DFT results

With r2SCAN, we obtain for the (10-10) surface plane of Ta5N6 (P63/mcm, No. 193) (Ta2N2 termination above Ta2N2) a work function of 3.9 eV.
Calculations on the (10-10) surface plane of hcp gadolinium (Gd termination above Gd) with r2SCAN yield a work function of 3.2 eV. In the lab, Gd (P63/mmc) shows a work function of 3.1 eV.
Calculations on the (210) surface of Ba2Sr2Bi2O (I4/mmm) (ending in Ba2Sr2Bi2O over Ba2Sr2Bi2O) with r2SCAN+rVV10 yield a work function of 2.9 eV.
Calculations on the (10-1) surface plane of YLa5P6 (C2/m, No. 12) (YLa5P6 termination above YLa5P6) with r2SCAN+rVV10 yield a work function of 3.8 eV.
Calculations on the (001) surface plane of orthorhombic molybdenum nickel boride (a half-occupied layer of Mo termination above Mo) with r2SCAN yield a work function of 4.5 eV.
With r2SCAN, we obtain for the (111) surface plane of Cu3AsO4 (P-43m, No. 215) (a half-occupied layer of O termination above 3 O) a work function of 4.8 eV.
Calculations on the (10-10) surface plane of AuEuAs (P63/mmc, No. 194) (a half-occupied layer of Eu termination above AuAs) with r2SCAN yield a work function of 2.6 eV.
With r2SCAN, we obtain for the (103) surface plane of Fe2DyGe2 (I4/mmm, No. 139) (Fe termination above Ge) a work function of 4.1 eV.
With r2SCAN, we obtain for the (101) surface plane of CoMn3 (I4/mmm, No. 139) (Mn termination above Mn, Mn and Co) a work function of 3.9 eV.
Calculations on the (10-10) surface plane of AuBaSb (P63/mmc, No. 194) (a half-occupied layer of Ba termination above AuSb) with r2SCAN+rVV10 yield a work function of 1.8 eV.
Calculations on the (010) surface of Gd2Ni2In (Cmmm) (ending in In over Gd) with r2SCAN yield a work function of 4.2 eV.
With r2SCAN, we obtain for the (100) surface plane of Ir3Cr (Pm-3m, No. 221) (CrIr termination above 2 Ir) a work function of 5.0 eV.
Calculations on the (100) surface plane of Au3YSi2 (C2/m, No. 12) (Au termination above Y) with r2SCAN yield a work function of 3.9 eV.
With r2SCAN, we obtain for the (001) surface of FeZn13 (C2/m) (ending in half a plane of Zn over Zn and 2 Zn) a work function of 4.1 eV.
With r2SCAN, we obtain for the (101) surface plane of Zn12Er (I4/mmm, No. 139) (a half-occupied layer of Zn termination above ErZn4) a work function of 4.1 eV.
Calculations on the (10-11) surface of InTaSe2 (P-6m2) (ending in In over Se) with r2SCAN yield a work function of 4.6 eV.
Calculations on the (01-12) surface plane of ordered Sr0.25Ca0.75Mg2 (R3m, No. 160) (6 Mg termination above 2 Ca) with r2SCAN yield a work function of 3.8 eV.
With r2SCAN, we obtain for the (101) surface of Rh2MnSb (I4/mmm) (ending in Rh over Sb) a work function of 4.4 eV.
With r2SCAN, we obtain for the (10-10) surface plane of Zn3Ta4 (P6/mmm, No. 191) (a half-occupied layer of Ta termination above Ta2Zn) a work function of 4.0 eV.
With r2SCAN, we obtain for the (001) surface plane of InNi2Ho2 (Cmmm, No. 65) (a half-occupied layer of Ho termination above Ni2In) a work function of 3.1 eV.
Calculations on the (001) surface of YCo2Al10 (Cmcm) (ending in half a plane of Al over YAl4) with r2SCAN yield a work function of 4.0 eV.
Calculations on the (100) surface plane of ordered CaPt2Ga1.5Al0.5 (P-4m2, No. 115) (CaPt2GaAl termination above CaPt2Ga2) with r2SCAN yield a work function of 3.9 eV.
Calculations on the (10-10) surface plane of NiZr6As2 (P-62m, No. 189) (Zr termination above As) with r2SCAN yield a work function of 3.7 eV.
Calculations on the (100) surface plane of RhZrGe (Pnma, No. 62) (Zr termination above Rh) with r2SCAN yield a work function of 2.8 eV.
Calculations on the (11-20) surface plane of RuSr3O6 (R-3, No. 148) (O (out of SrO2) termination above 2 Sr, SrO2 and SrO2) with r2SCAN yield a work function of 3.6 eV.
Calculations on the (100) surface of Mo (Im-3m) (ending in half a plane of Mo over Mo) with r2SCAN yield a work function of 3.1 eV. Measurements on it find a work function of 4.4 eV (bcc, single crystal, (100) face, thermionic emission).
With r2SCAN, we obtain for the (10-11) surface of NiCr3(SO4)6 (R3) (ending in 2 O over SO) a work function of 7.7 eV.
With r2SCAN, we obtain for the (100) surface plane of Zn12Y (I4/mmm, No. 139) (Zn termination above Zn and 4 Zn) a work function of 4.2 eV.
With r2SCAN, we obtain for the (001) surface of Ta3AlC (Cmcm) (ending in TaAl over Ta) a work function of 4.2 eV.
Calculations on the (010) surface plane of Mo2V5 (C2/m, No. 12) (Mo2V5 termination above Mo2V5) with r2SCAN yield a work function of 4.7 eV.
With r2SCAN, we obtain for the (0001) surface of Ti3O (P312) (ending in half a plane of O over 3 Ti) a work function of 4.2 eV.
With r2SCAN, we obtain for the (001) surface plane of AlPd4MgSc2 (P4/mmm, No. 123) (a half-occupied layer of Pd termination above ScMg) a work function of 4.2 eV.